Computed values

HSE06 gives a (100) film of zirconium niobium carbide ZrNb₂C₂ (about 10 Å thick (on the ordered crystal's own axes), with Si for the outermost C) a calculated bandgap energy of 0.00 eV. PBEsol gives the (11-20) surface of rhombohedral Y₂PTe (No. 166) (6.1 Å film) a calculated bandgap energy of 0.00 eV. HSE06 predicts that a (10-10) film of Sc-Pt-Sn compound ScPtSn (about 8 Å thick, with Cu for the outermost Pt) has a calculated bandgap energy of 0.00 eV. HSE06+D3(BJ) gives a sheet of monoclinic CuSe₂Cl (No. 14) (2 layers) a calculated bandgap energy of 1.60 eV. Measurements on bulk CuSe2Cl (P21/c) find a band gap of 1.45 eV. HSE06 predicts that tetragonal Ca-Al compound CaAl₄ (No. 139) has a calculated bandgap energy of 0.00 eV. r2SCAN+SOC predicts that the (010) surface of orthorhombic Ba-Pd-Ga compound BaPd₂Ga (No. 59) (13.9 Å film) has a calculated bandgap energy of 0.00 eV. r2SCAN predicts that the (11-20) surface of BaNiSn2 (R-3m) (4.3 Å film) has a calculated bandgap energy of 0.00 eV. HSE06 predicts that tetragonal calcium magnesium fluoride CaMgF₄ (No. 109) has a calculated bandgap energy of 8.89 eV. r2SCAN gives the (010) surface of monoclinic Ga₃PAs₂ (No. 9) (11.8 Å film) a calculated bandgap energy of 1.21 eV. HSE06 predicts that the (11-20) surface of rhombohedral lead cadmium tin selenide Pb₂CdSnSe₄ (No. 160) (4.2 Å film) has a calculated bandgap energy of 2.20 eV. rev-vdW-DF2 gives the (101) surface of Li2GeF6 (P42/mnm) (8.1 Å film) a calculated bandgap energy of 6.35 eV. PBEsol predicts that tetragonal Ti-Rh-Sn compound TiRh₂Sn (No. 139) has a calculated bandgap energy of 0.00 eV. HISS predicts that tetragonal Cu-In compound Cu₈In (No. 139) has a calculated bandgap energy of 0.00 eV. r2SCAN gives a (100) film of tantalum tungsten boride Ta₂WB₂ (about 12 Å thick (on the ordered crystal's own axes)) a calculated bandgap energy of 0.00 eV. HSE06 gives BaY2S3 (P-3m1) a calculated bandgap energy of 0.00 eV. HLE17 gives L12 USn₃ (remark: not the ground state) a calculated bandgap energy of 0.00 eV. Experiment gives USn3 (Pm-3m) a band gap of 0 eV (a metal, no gap). r2SCAN0 gives trigonal Sr₅TaSb₃O₁₅ (No. 156) a calculated bandgap energy of 4.02 eV. HSE06 predicts that the (010) surface of orthorhombic In₃GaP₃Sb (No. 38) (20.9 Å film) has a calculated bandgap energy of 0.72 eV. PBEsol+SOC predicts that Rh2NiSn (Fm-3m) has a calculated bandgap energy of 0.00 eV. HSE06 gives the (11-20) surface of rhombohedral vanadium molybdenum carbide VMo₂C₂ (No. 166) (8.9 Å film) a calculated bandgap energy of 0.00 eV. HSE03 predicts that LaAuS2 (C2/m) has a calculated bandgap energy of 2.30 eV. HISS predicts that the (110) surface of tetragonal Ir-Rh compound Ir₃Rh₅ (No. 123) (9.5 Å film) has a calculated bandgap energy of 0.00 eV. HSE06 predicts that the (11-20) surface of trigonal Mn-Fe-Co compound MnFe₄Co (No. 156) (3.6 Å film) (remark: doubtful) has a calculated bandgap energy of 0.00 eV. r2SCAN predicts that the (11-20) surface of rhombohedral copper iridium sulfide CuIrS₂ (No. 166) (10.7 Å film) has a calculated bandgap energy of 0.42 eV. HSE06 predicts that the (101) surface of Ti5MoRu4 (P4/mmm) (12.0 Å film) has a calculated bandgap energy of 0.00 eV. optB86b-vdW predicts that Hf2ZrSnS8 (C2/m) has a calculated bandgap energy of 0.69 eV. HISS predicts that the (100) surface of Cu2ZrS3 (C2/m) (9.1 Å film) has a calculated bandgap energy of 2.34 eV. r2SCAN predicts that a (110) film of Ta-Au-Ag compound TaAuAg (about 8 Å thick, with Mg for the outermost Ag) has a calculated bandgap energy of 0.00 eV. HSE06 gives a sheet of tetragonal iron copper oxide FeCuO (No. 129) (1 layer) (remark: not the ground state) a calculated bandgap energy of 0.00 eV. r2SCAN gives the (001) surface of orthorhombic potassium gallium hydride KGaH₂ (No. 63) (4.5 Å film) a calculated bandgap energy of 1.71 eV. r2SCAN predicts that the (100) surface of CaAuIn (Pnma) (3.6 Å film) has a calculated bandgap energy of 0.00 eV. HSE06 predicts that the (11-20) surface of Sc4HfAl2 (R-3m) (9.6 Å film) has a calculated bandgap energy of 0.00 eV.